DFT results

Within PBEsol, AlGaIn2P4 (I-4, no. 82) (+2% biaxial strain in the (100) plane, other dimensions held) is found to have a computed band gap of 1.1 eV. In experiments on unstrained Al0.25Ga0.25In0.5P (alloy, F-43m), the band gap is 2.25 eV (disordered alloy, at direct-indirect crossover composition). Ta2HfS5Se (P3m1, no. 156) was studied in PBE+D3(BJ), where its density equals 7.225 g/cm³, its mean distance to the nearest neighbour equals 2.506 Å, its lattice constant a equals 3.441 Å and its mean distance from the Ta site to its 6 nearest neighbours equals 2.514 Å. Within r2SCAN, Ga2InBi3N6 (P3m1, no. 156) is found to have a volume of 16 Å³ per atom. YF3 (yttrium fluoride) (Pm-3m, no. 221) (started as R32) was studied in HSE06, where its computed band gap equals 9.3 eV. Within PBE0, B1 yttrium nitride (+1.6% biaxial strain in the (001) plane) is found to have a computed smallest direct gap of 2.322 eV. As measured, unstrained YN (Fm-3m) has a smallest direct gap of 1.45 eV (powder, optical absorption edge). Ta2AsP (Imm2, no. 44) was studied in PBE, where its energy of formation equals -0.7 eV per atom. Within HSE06@PBE, Cd3Mg5S8 (P-4, no. 81) is found to have a computed band gap of 3.5 eV. MoHfO5 (Pm, no. 6) was studied in PBEsol, where its shortest distance from O to its first shell of neighbours equals 1.765 Å and its longest distance from O to its first shell of neighbours equals 2.144 Å. VNbO4 (P-421m) (-2.4% biaxial strain in the (110) plane) was studied in PBEsol, where its lattice constant a equals 4.646 Å, its lattice constant c equals 5.754 Å, its density equals 5.561 g/cm³, its mean distance to the nearest neighbour equals 1.932 Å, its shortest distance from Nb to its first shell of neighbours equals 1.940 Å and its longest distance from Nb to its first shell of neighbours equals 2.042 Å. SnZrSr2O6 (I4/m, no. 87) was studied in rSCAN, where its mean electron mass equals 0.52 electron masses. TiZrSi2 (Pmmm, no. 47) (at 8 GPa) was studied in PET-OMat-S (machine-learned potential), where its volume equals 15 Å³ per atom. Si7C (Cm, no. 8) was studied in PBEsol, where its volume equals 17 Å³ per atom.